Simulation summary

PBEsol+SOC gives WCrO4 (No. 71) a magnetic moment per atom of 0.0 μB/atom.

BLYP predicts that Cd2HgZnS4 (R3m) (remark: doubtful: it includes the strain energy of another functional's geometry) has an enthalpy of formation of -0.7 eV/atom.

PBEsol gives NbZrTi2N4 (No. 25) a density of states within about 0.2 eV of the Fermi energy of 0.442 states/eV per atom, a Hill shear modulus of 150.5 GPa, an E_VRH of 385.4 GPa, a Poisson's ratio (Hill) of 0.281, an aggregate compressional wave velocity VP of 8.507 km s⁻¹ and a S-wave velocity of the polycrystalline material of 4.697 km s⁻¹.

PBEsol predicts that Co2AgAl (No. 156) (remark: without LO-TO splitting) has a highest Γ-point phonon frequency of 325 cm⁻¹.

vdW-DF3-opt2 gives HfNbNi (Ima2) a volume per atom of 16 Å3/atom.

M08-SO predicts that K2Li2ThO4 (No. 12) (-0.75% (001) biaxial strain) has a calculated minimum direct energy gap of 6.736 eV.

AM05 predicts that CsKS (P42/mmc) has an enthalpy of formation of -1.2 eV/atom.

LDA predicts that BaSrHf3S8 (No. 8) (remark: doubtful) has an electron band mass of 0.64 m₀.

rev-vdW-DF2 predicts that WSSe (No. 160) (+1.5% (0001) biaxial strain) has a strain energy of 6.649 meV per atom and a mean biaxial stress (tension positive) of 3.614 GPa.

r²SCAN+D3(BJ) predicts that Ti2GeO (No. 160) has an enthalpy of formation of -1.5 eV/atom.

PBEsol on HSE06 bands + SOC gives CdZnSeTe (No. 25) a directionally averaged electron mobility at 300 K of 866.0 cm2/V·s, an electron mobility (strain-plane average, 300 K) of 861.2 cm2/V·s, a mobility of electrons along the normal to the strained plane at T = 300 K of 875.5 cm2/V·s, a directionally averaged hole mobility at 300 K of 129.3 cm2/V·s, an average μh in the strain plane at 300 K of 153.4 cm2/V·s and a μh,⊥ (⊥ to strained plane, T = 300 K) of 81.11 cm2/V·s.

SOGGA gives BaAg2SnS3Se (No. 1) a volume per atom of 24 Å3/atom.

HSE06 predicts that PNbO4 (Cmcm) has a calculated VBM–CBM gap of 3.3 eV.

PET-OMat-S+D3(BJ) (machine-learned potential) predicts that SrGaAs (P3m1) has a bulk modulus K of 43 GPa.

WC predicts that BaBi2ZrO6 (R-3) (at 1.5 GPa) has a volume per atom of 17 Å3/atom.

SevenNet-l3i5 (machine-learned potential) predicts that VFe4AlSi2 (No. 166) has a lowest q = 0 optical phonon frequency ν_opt (minus sign if imaginary) of 141.1 cm⁻¹.

LDA gives Fe2Co (No. 164) (+3% (0001) biaxial strain) a density of states within about 0.2 eV of the Fermi energy of 0.564 states/eV per atom, a DOS spin polarization near EF of -31.31 % and a largest single-site spin moment (m_max) of 2.646 μB.

r2SCAN predicts that wurtzite MgS (No. 186) (input structure: wurtzite (B4)) (remark: without LO-TO splitting) has a highest Γ-point phonon frequency of 342 cm⁻¹. When MgS (Fm-3m) is measured, the highest zone-centre phonon is 240 cm⁻¹ (infrared spectroscopy).

vdW-DF predicts that Pt4Ni6LiAu (No. 139) (fixed Pt4Pd6LiAu cell) has a magnetic moment per atom of 0.4 μB/atom.

PBEsol predicts that NiNbVO6 (No. 1) has a calculated VBM–CBM gap of 0.5 eV.

r2SCAN predicts that WIr3 (No. 221) has a C44 of 259.2 GPa, a Poisson's ratio (Hill) of 0.252, an aggregate compressional wave velocity VP of 5.585 km s⁻¹, a S-wave velocity of the polycrystalline material of 3.216 km s⁻¹ and a ΘD (elastic) of 435.3 K.

PBEsol predicts that Al3P2As (No. 119) (-0.5% (110) biaxial strain) has a strain energy of 0.420 meV per atom and a mean biaxial stress (tension positive) of -0.605 GPa.

PBEsol gives Zr2Sn (No. 65) a density of states within about 0.2 eV of the Fermi energy of 0.765 states/eV per atom, a Hill shear modulus of 47.57 GPa, an E_VRH of 124.8 GPa, a Poisson's ratio (Hill) of 0.312, an aggregate compressional wave velocity VP of 4.741 km s⁻¹ and a S-wave velocity of the polycrystalline material of 2.478 km s⁻¹.

B3LYP predicts that rutile PbO2 (ε_[100] = +0.75%, uniaxial) has a volume per atom of 14 Å3/atom. Measurements on unstrained PbO2 (P42/mnm) find a volume of 13.88 Å³/atom (diffraction).

PBEsol predicts that Mg4SnTe5 (No. 71) has a volume per atom of 27 Å3/atom.

rev-vdW-DF2 gives 2H-WS2 (-2% (0001) biaxial strain) a volume per atom of 17 Å3/atom. In experiments on unstrained WS2 (P63/mmc), the volume is 17.68 Å³/atom (diffraction).

TPSSh gives GaAsSe4 (No. 112) a calculated minimum direct energy gap of 1.986 eV.

HSE06+D3(BJ) gives PtTe (No. 166) ((0001) in-plane biaxial strain of +1.6%, no out-of-plane cell relaxation) a density of states within about 0.2 eV of the Fermi energy of 0.372 states/eV per atom, an average band velocity magnitude at EF of 9.811 10⁵ m/s, a strain energy of 8.513 meV per atom and a mean biaxial stress (tension positive) of 3.760 GPa.

LDA gives Ca2AuO2Cl (No. 166) (remark: doubtful: it includes the strain energy of another functional's geometry) an enthalpy of formation of -2.4 eV/atom.

PBEsol predicts that GeTl2Se2O8 (No. 166) has a C13 of 19.96 GPa, a C33 of 39.29 GPa, a C44 of 6.95 GPa, a Poisson's ratio (Hill) of 0.352, an aggregate compressional wave velocity VP of 2.759 km s⁻¹ and a S-wave velocity of the polycrystalline material of 1.318 km s⁻¹.

HSEsol gives Cs2PoI6 (No. 87) ((001) in-plane biaxial strain of +4.5%, no out-of-plane cell relaxation) a calculated minimum direct energy gap of 2.656 eV.

PBEsol gives Mg3CdO4 (No. 44) a lowest q = 0 optical phonon frequency ν_opt (minus sign if imaginary) of 122.5 cm⁻¹, a relative permittivity εr (electronic contribution, averaged over directions) of 3.590 and a long-wavelength index of refraction (isotropic average) of 1.895.